Simulation summary

Task: estimate the HSE12s result for InP [P63/mmc].
Answer: calculated band gap 0.00 eV
Measurements on InP (phase not stated) find a band gap of 1.37 eV (4 K, direct).

Q: What does PET-OMAD-S (machine-learned potential) give for CdMgSb$_{4}$Sn$_{2}$ [I$\bar{4}$]?
A: The lowest ω$_{opt}$(Γ) (< 0 if imaginary) is 33.00 cm⁻¹.

Q: What does HSE06+D3(BJ) give for Ta3SBr7 [Cm] (-1.5% uniaxial strain along [010])?
A: The lowest photon energy hν with α ≥ 10 μm⁻¹ is 1.719 eV, the R at 589 nm is 14.59 %, the refractive index n (λ = 589 nm) is 2.212, the imaginary part of the refractive index at 589 nm is 0.205, the refractive index n (λ = 193 nm) is 2.408 and the imaginary part of the refractive index at 193 nm is 0.814.

Task: estimate the PET-OMat-S (machine-learned potential) result for N$_{3}$NbTa$_{2}$ [P$\bar{6}$] (+0.75% biaxial strain in the (0001) plane).
Answer: average volume per atom 11.8 A^3/atom

Q: What does DFT (LDA) give for HNaSe [P2$_{1}$/m]?
A: The formation energy per atom is -0.62 eV/atom.
In the lab, HNaSe (II, R-3m) shows a formation enthalpy of -27.8 kcal/mol.

Q: What does DFT-PBEsol give for VW [R$\bar{3}$m]?
A: The average volume per atom is 14.7 A^3/atom.

Task: estimate the hybrid DFT (HSE06) result for MgNdOP [R$\bar{3}$m].
Answer: calculated band gap 2.57 eV

Q: What does DFT (r2SCAN) give for MnFe5GeGa [Amm2] (+0.5% uniaxial strain along [010])?
A: The D(E) averaged from about 0.2 eV below to about 0.2 eV above E$_{F}$ is 0.563 states/eV per atom, the electron spin polarization in an energy window around E$_{F}$ is -29.60 % and the maximum spin magnetic moment on a single atom is 2.787 μB.

Q: What does DFT (r2SCAN) give for MnCoZn2 [I4/mmm] (at 9 GPa)?
A: The D(E) averaged from about 0.2 eV below to about 0.2 eV above E$_{F}$ is 0.263 states/eV per atom, the average Fermi velocity is 7.221 10⁵ m/s, the electron spin polarization in an energy window around E$_{F}$ is -9.80 %, the maximum spin magnetic moment on a single atom is 3.569 μB and the m$_{L}$ (most magnetic element) is 0.008 μB.

Q: What does PET-MAD-S 1.6 (machine-learned potential) give for Bi2Te3-type In$_{2}$Te$_{3}$ (remark: doubtful: it includes the strain energy of another functional's geometry)?
A: The energy difference ΔE with respect to the F$\bar{4}$3m phase is 31.59 meV/atom.

Task: estimate the SCAN+rVV10 result for Se$_{6}$Sn$_{2}$Ti [P$\bar{3}$1m].
Answer: D(E) averaged from about 0.2 eV below to about 0.2 eV above E$_{F}$ 0.192 states/eV per atom

Task: estimate the DFT (r2SCAN) result for stillwellite-type BBaO$_{5}$P.
Answer: average volume per atom 12.8 A^3/atom
Experimentally, it has a volume of 12.92 Å³/atom (diffraction).

Task: estimate the MACE-MPA-0 (machine-learned potential) result for Ir3WO8 [Immm].
Answer: lowest ω$_{opt}$(Γ) (< 0 if imaginary) 97.92 cm⁻¹

Task: estimate the DFT (r2SCAN) result for FIRb [I4/mmm].
Answer: formation energy per atom -1.99 eV/atom

Q: What does WC give for FeRu$_{2}$ [I4/mmm]?
A: The net magnetization is 0.00 μB/atom.

Task: estimate the SevenNet-0 (machine-learned potential) result for CrF$_{6}$Pt [P$\bar{1}$] (remark: doubtful).
Answer: B$_{0}$ 37 GPa